At the DFT-PBEsol level, HfN (P63/mmc) shows a formation energy per atom of -1.95 eV/atom. Experiment gives HfN (cubic, Fm-3m) a formation enthalpy of -373.6 kJ/mol (298 K).
At the DFT-PBE level, orthorhombic In2AsSb (No. 31) shows a formation energy per atom of -0.17 eV/atom.
According to DFT-PBE, orthorhombic Cd2MgS3 (No. 44) (remark: doubtful: it includes the strain energy of another functional's geometry) has a formation energy per atom of -0.90 eV/atom.
At the DFT-PBE level, orthorhombic Al4YN5 (No. 71) shows a formation energy per atom of -1.11 eV/atom.
At the PET-MAD-S 1.6 (machine-learned potential) level, trigonal Al2Ga2Sb3As (No. 156) shows a formation energy per atom of -0.29 eV/atom.
According to PET-MAD-S 1.6 (machine-learned potential), rhombohedral Al5PAs4 (No. 160) has a formation energy per atom of -0.63 eV/atom.
According to optB86b-vdW, a 2D sheet of monoclinic Zr2Se3S (No. 8) (1 layer) (remark: doubtful: it includes the strain energy of another functional's geometry) has a formation energy per atom of -1.37 eV/atom.
At the DFT-PBE level, tetragonal Zr2GeSiO8 (No. 82) shows a formation energy per atom of -2.77 eV/atom.
According to DFT-PBEsol, orthorhombic Sn4Pt (No. 68) has a formation energy per atom of -0.33 eV/atom.
At the DFT-PBEsol level, tetragonal Sc2GaBAl4N8 (No. 119) shows a formation energy per atom of -1.19 eV/atom.
According to PBE+D3(BJ), CdSiAs2 (R3m) has a formation energy per atom of 0.11 eV/atom. Experiment gives CdSiAs2 (I-42d) a formation enthalpy of -74.5 kJ/mol.
According to DFT-PBEsol, rhombohedral ZrHfC2 (No. 166) has a formation energy per atom of -0.98 eV/atom.
According to MACE-MPA-0 (machine-learned potential), a 2D sheet of monoclinic PtSnS4 (No. 12) (1 layer) (remark: doubtful: it includes the strain energy of another functional's geometry) has a formation energy per atom of -0.36 eV/atom.
At the DFT-PBE level, monoclinic Ni2BaAs2 (No. 12) shows a formation energy per atom of -0.66 eV/atom.
According to DFT-r2SCAN, Sn2Ge2CSi7 (Cm) (remark: doubtful: it includes the strain energy of another functional's geometry) has a formation energy per atom of 0.28 eV/atom.
At the DFT-PBEsol level, akimotoite (MgSiO3) (remark: doubtful: it includes the strain energy of another functional's geometry) shows a formation energy per atom of -2.84 eV/atom. In the lab, it shows a formation enthalpy of -1490 kJ/mol (ilmenite, 298 K).
At the r2SCAN+D4 level, cubic K2SiF6 (remark: doubtful: it includes the strain energy of another functional's geometry) shows a formation energy per atom of -3.43 eV/atom. In the lab, K2SiF6 (Fm-3m) shows a formation enthalpy of -2956 kJ/mol (298.15 K, National Bureau of Standards evaluated thermochemical data).
At the DFT-PBE level, monoclinic AlIn5N2Sb4 (No. 6) shows a formation energy per atom of 0.13 eV/atom.
At the PET-OMat-S (machine-learned potential) level, NiFe (Cmmm) shows a formation energy per atom of -0.03 eV/atom.
According to DFT-PBE, xenotime-type LuAsO4 has a formation energy per atom of -2.20 eV/atom.
At the PET-OMat-S (machine-learned potential) level, Pb2SiGeSn2 (P3m1) shows a formation energy per atom of 0.24 eV/atom.
At the DFT-PBE level, Ag3TaSe4 (P-43m) (remark: doubtful: it includes the strain energy of another functional's geometry) shows a formation energy per atom of -0.42 eV/atom.
At the DFT-PBEsol level, tetragonal TiZrCaSrO6 (No. 82) (remark: doubtful: it includes the strain energy of another functional's geometry) shows a formation energy per atom of -3.28 eV/atom.
At the WC level, rhombohedral GaInS3 (No. 161) (remark: doubtful: it includes the strain energy of another functional's geometry) shows a formation energy per atom of -0.57 eV/atom.
At the DFT-PBE level, orthorhombic Si3C2Ge (No. 20) (remark: doubtful: it includes the strain energy of another functional's geometry) shows a formation energy per atom of 0.18 eV/atom.
According to DFT-r2SCAN, monoclinic TiHfSi2 (No. 11) has a formation energy per atom of -0.81 eV/atom.
According to PBE+D3, a 2D sheet of trigonal Ga2TeSe (No. 156) (1 layer) (remark: doubtful: it includes the strain energy of another functional's geometry) has a formation energy per atom of -0.39 eV/atom.
At the DFT-PBEsol level, triclinic Cu2Ag2Rh3Co (No. 1) shows a formation energy per atom of 0.22 eV/atom.
At the DFT-r2SCAN level, low cristobalite (SiO2) (remark: doubtful: it includes the strain energy of another functional's geometry) shows a formation energy per atom of -3.05 eV/atom. Measurements on it find a formation enthalpy of -909.5 kJ/mol, or -3.142 eV/atom (α-cristobalite, 298 K).
According to SevenNet-0 (machine-learned potential), monoclinic SnTiSi2O8 (No. 6) has a formation energy per atom of -2.41 eV/atom.
At the DFT-PBEsol level, tetragonal Sc2S2Se (No. 119) shows a formation energy per atom of -1.64 eV/atom.
At the DFT-PBEsol level, orthorhombic GaAlIn6P2Sb6 (No. 44) shows a formation energy per atom of -0.09 eV/atom.